Calculated properties

PBE predicts that Zn$_{2}$CuGeO$_{4}$ [#160] has a DOS near E$_{F}$ (about ±0.2 eV) of 0.352 states/eV per atom.
PBE predicts that ordered In$_{0.5}$Sc$_{0.5}$N [#156] has a V/N of 15.2 Å³/atom.
PBEsol predicts that Mn3Co4 [R-3m] (remark: doubtful: it includes the strain energy of another functional's geometry) has an E$_{f}$ of 0.05 eV/atom.
PBE+D3(BJ) predicts that TiReSe$_{4}$ [#187] (at 0.5 GPa) has a net magnetic moment μ of 0.07 μ_B/atom.
GFN1-xTB (tight binding) gives PbSi$_{9}$ [#119] a V/N of 23.7 Å³/atom.
PBE predicts that ordered SnS$_{0.5}$Se$_{0.5}$ [#25] (-1.5% uniaxial strain along [010]) has a lowest zone-centre optic mode frequency (negative when imaginary) of -27.10 cm-1.
SevenNet-l3i5 (machine-learned potential) predicts that novgorodovaite (CaCH$_{2}$O$_{3}$Cl) (-1% biaxial strain in the (001) plane) has a V/N of 12.2 Å³/atom. Experimentally, unstrained CaCH2O3Cl (C2/m) has a volume of 11.88 Å³/atom (diffraction).
GW (G₀W₀@PBE) gives GaAlSeS [P3m1] (-1.2% biaxial strain in the (0001) plane) a computed E$_{g}$ of 2.13 eV.
PET-OMAD-S (machine-learned potential) predicts that Bi$_{3}$SbSeTe$_{5}$ [#8] has a V/N of 32.2 Å³/atom.
PBE gives Cd2AsCl [P3m1] a bulk modulus of 26 GPa.
PBEsol gives ordered Sn$_{0.5}$Ge$_{0.5}$ [#186] (at 0.5 GPa) a unit cell dimension a of 4.293 angstrom, a c lattice constant of 7.063 angstrom, a D$_{calc}$ of 5.638 g cm⁻³, a mean nearest-neighbour distance of 2.632 angstrom, a smallest first-neighbour distance of tin of 2.632 angstrom and a longest center-to-vertex distance in the Sn coordination polyhedron of 2.645 angstrom.
r2SCAN+D3(BJ)-ATM gives In$_{4}$TeSe$_{2}$S [#156] (P3m1 order with 0% unlike pairs) (remark: doubtful: it includes the strain energy of another functional's geometry) an energy difference ΔE with respect to the P3m1 arrangement having 25% dissimilar-atom pairs of 0.388 meV/atom.
BLYP gives M'-YTaO$_{4}$ an E$_{f}$ of -3.59 eV/atom. Measurements on YTaO4 (P2/c) find a formation enthalpy of -2067 kJ/mol (M' monoclinic, powder, 298 K, oxide melt solution calorimetry with literature oxide enthalpies).
RPBE predicts that hexagonal-diamond Ge (+3% uniaxial strain along [11-20]) has a V/N of 25.1 Å³/atom. As measured, unstrained Ge (Fd-3m) has a volume of 22.64 Å³/atom (298 K, diffraction).
r²SCAN gives AlTaSe$_{4}$ [#109] a V/N of 23.3 Å³/atom.
r2SCAN+D3(BJ) gives romarchite (SnO) (-1.2% biaxial strain in the (001) plane) (remark: without LO-TO splitting) a highest Γ-point phonon frequency of 500 cm-1.
PBE predicts that Bi$_{4}$PO$_{4}$Cl [#12] (-2% biaxial strain in the (001) plane) has a V/N of 19.0 Å³/atom.
rVV10 gives zinc-blende BP [F-43m] a bulk modulus of 158 GPa. Experiment gives it a bulk modulus of 172 GPa.
PET-OMat-S (machine-learned potential) gives Fe$_{3}$Ag$_{3}$Ga$_{2}$ [#47] (+2.25% shear strain between [010] and [001]) a strain energy of 1.246 meV/atom and a shear stress σ$_{s}$ of 1.177 GPa.
r²SCAN gives ordered Mg$_{0.5}$Zn$_{0.5}$F$_{2}$ [#65] (-1.5% biaxial strain in the (001) plane) a computed E$_{g}$ of 5.77 eV.
PBE predicts that CoSnH$_{3}$ [#63] has a DOS near E$_{F}$ (about ±0.2 eV) of 0.400 states/eV per atom.
PBE predicts that LiLa2RuO6 [P21/c] (-1.5% biaxial strain in the (100) plane) (remark: not the ground state) has a net magnetic moment μ of 0.30 μ_B/atom.
PBE predicts that CsCl-type AlIr (on the lattice of AlCu) (remark: doubtful) has a DOS near E$_{F}$ (about ±0.2 eV) of 0.268 states/eV per atom.
PBE gives B1 NaF (-0.75% biaxial strain in the (111) plane) a V/N of 12.8 Å³/atom. Measurements on unstrained NaF (Fm-3m) find a volume of 12.49 Å³/atom (341 K, diffraction).